{"formula": "ordered Ga0.75Al0.25N", "sg": "P3m1, No. 156", "xc": "DFT (PBEsol)", "V/N [Å³/atom]": 11.1}
{"formula": "AlBN2", "sg": "P-4m2, No. 115", "case": "[001], [100] shear strain component = +4.5%", "xc": "DFT (r2SCAN)", "conduction-band effective mass [m_0]": 0.42}
{"formula": "3C-carborundum", "sg": "F-43m, No. 216", "case": "+1% (001) biaxial strain, out-of-plane dimension fixed", "xc": "GW (G₀W₀@PBE)", "calculated direct gap E_g,dir [eV]": 5.558, "measured": "unstrained SiC (cubic, F-43m): smallest direct gap = 6.0 eV (300 K)"}
{"formula": "hcp Re", "sg": "P63/mmc", "xc": "vdW-DF-C09", "V/N [Å³/atom]": 14.6, "measured": "volume = 14.71 Å³/atom (diffraction)"}
{"formula": "AuInPdSn", "sg": "P3m1, No. 156", "xc": "DFT (r2SCAN)", "formation energy per atom [eV per atom]": -0.37}
{"formula": "BaO8PbW2", "sg": "I-4, No. 82", "xc": "rSCAN", "formation energy per atom [eV per atom]": -2.48}
{"formula": "LuS2Tl", "sg": "R-3m, No. 166", "xc": "PBE0@PBE", "calculated direct gap E_g,dir [eV]": 3.860}
{"formula": "CdO3Zn2", "sg": "I-4m2, No. 119", "xc": "PET-OMAD-S (machine-learned potential)", "elastic constant C44 [GPa]": 39.50, "Voigt-Reuss-Hill Poisson ratio ν_VRH": 0.396, "polycrystalline longitudinal elastic wave velocity v_l [km/s]": 5.208, "polycrystalline shear wave velocity [km/s]": 2.158, "Debye characteristic temperature from elastic data [K]": 308.4}